First-principles data

With DFT (r2SCAN), we obtain for chalcopyrite SnBeAs₂ (110) (slab thickness = 11.9 Å) an ionisation energy of 5.14 eV.
With DFT (r2SCAN), we obtain for MoWN [P2/m, no. 10] an enthalpy of formation of -0.23 eV/atom.
Calculations on InAl₃ [Pm3̄m, no. 221] with DFT (PBEsol) (remark: doubtful: it includes the strain energy of another functional's geometry) yield an enthalpy of mixing ΔH_mix with respect to pure Fm3̄m aluminum and Fm3̄m indium of 135.1 meV atom⁻¹.
Calculations on the (100) surface of HInO2 [Pmn21] (10.0 Å film) with PBE0@PBE yield a calculated E_gap of 4.00 eV. Experiment gives HInO2 (Pmn21) an optical gap of 3.7 eV (at an unstated temperature, by diffuse reflectance, on a powder).
Calculations on a neutral Te self-interstitial (Teᵢ) in Sn₃SeTe₂ [P3̄m1, no. 164] (24-atom cell, chemical potentials of the pure elements) with DFT (PBEsol) yield a ΔE_f of 2.72 eV.
Calculations on molybdenum with DFT (PBE) yield a VRH Poisson's ratio of 0.306, a longitudinal wave speed c_L in a polycrystal of 6.402 km s⁻¹, a transverse acoustic velocity v_T in polycrystalline form of 3.383 km s⁻¹ and an elastic-constant Debye temperature T_D of 448.8 K. As measured, it has a Poisson's ratio of 0.3 (bcc, 298 K), a longitudinal speed of sound of 6.29 km/s (293 K), a transverse speed of sound of 3350 m/s (298 K) and a Debye temperature of 460 K (calorimetric, low-temperature specific heat).
With DFT (PBEsol), we obtain for Al₂NiPt (100) [Pmn2₁, no. 31] (slab thickness = 6.2 Å) a surface energy σ of 1.83 J m⁻².
With DFT (PBEsol), we obtain for the (010) surface of HfTaCrN3 [Imm2] (8.7 Å film) an average DOS within approximately ±0.2 eV of the Fermi level of 0.294 states/eV per atom, a spin polarisation near the Fermi level of -33.00 % and a largest atomic spin magnetic moment of 2.285 μ_B.
Calculations on Al₃Cu [P4/mmm, no. 123] with PBEsol+D3(BJ) yield an average DOS within approximately ±0.4 eV of the Fermi level of 0.340 states/eV per atom.
Calculations on Cd incorporated on the Ga sublattice (Cd_Ga) in GaIn₃Se₃S [P3m1, no. 156] (-1.6% biaxial strain in the (0001) plane (indexed on the ordered cell), 1 in 4) with PET-OMat-S+D3(BJ) (machine-learned potential) yield a substitution energy of 0.67 eV.
Calculations on manganous oxide [R3̄m, no. 166] with DFT (PBE) yield an a-axis lattice constant of 3.183 Å and a lattice parameter c of 7.454 Å. Experiment gives it a = 4.45 Å (NaCl type, rhombohedrally distorted).
Calculations on GaIn₂P₃ [Cm, no. 8] with DFT (LDA) yield an average electron effective mass of 0.06 m_0.
Calculations on Zn₄HgSe₄Te [Imm2, no. 44] with SevenNet-l3i5 (machine-learned potential) yield an enthalpy of formation of -0.55 eV/atom.
With r2SCAN+D3(BJ), we obtain for BiSb₃STeSe₄ [Cm, no. 8] (remark: doubtful: it includes the strain energy of another functional's geometry) an enthalpy of formation of -0.26 eV/atom.
Calculations on O incorporated on the N sublattice (O_N) (site 1 of 2) in β-trisilicon tetranitride (1-in-16 replacement) with DFT (r2SCAN) (remark: doubtful: it includes the strain energy of another functional's geometry) yield a substitution energy of 1.58 eV.
Calculations on a neutral Cu interstitial defect (Cuᵢ) in mixed-valence perovskite AuCsCl₃ (periodic cell with 30 atoms) with DFT (PBEsol) yield a calculated energy separation between the highest filled and lowest empty states of 0.000 eV.
Calculations on aluminum orthoniobate (010) [Pnc2, no. 30] (slab thickness = 4.6 Å) with HSEsol yield a calculated direct gap E_g,dir of 5.546 eV.
With DFT (PBEsol), we obtain for a neutral Si vacancy (V_Si) (site 3 of 7) in GeSi₇ [R3m, no. 160] (periodic cell with 32 atoms) a mean radial displacement of the defect's first coordination shell (positive outward) of -0.171 Å and a greatest distance moved by any host atom of 0.304 Å.
Calculations on Ge₂BiSbTe₅ [Cm, no. 8] with DFT (r2SCAN) yield an a-axis lattice constant of 13.68 Å, a lattice parameter b of 6.129 Å, a lattice parameter c of 9.642 Å, a ρ_calc of 6.274 g/cm³, a nearest-neighbor distance averaged over all atoms of 2.818 Å and a conventional unit-cell parameter β of 133.1 degrees.
Calculations on a neutral O vacancy (site 4 of 4) in CdZn3O4 [P3m1] (32-atom cell, from the pure elements) with DFT (PBEsol) yield a ΔE_f of 4.33 eV.
With DFT (PBEsol), we obtain for Co₂GeSi (001) [P2₁, no. 4] (slab thickness = 13.7 Å) (remark: doubtful: it includes the strain energy of another functional's geometry) a surface energy σ of 2.24 J m⁻².
With RPBE, we obtain for potassium metaantimonate [R3̄, no. 148] an enthalpy of formation of -1.44 eV/atom.
With DFT (LDA), we obtain for N substituting for C in Si4CGe3 [P1] (1 in 4) an average DOS within approximately ±0.4 eV of the Fermi level of 0.130 states/eV per atom.
With DFT (r2SCAN), we obtain for magnesium metavanadate (110) [C2/m, no. 12] (slab thickness = 9.6 Å) a surface energy σ of 0.77 J m⁻².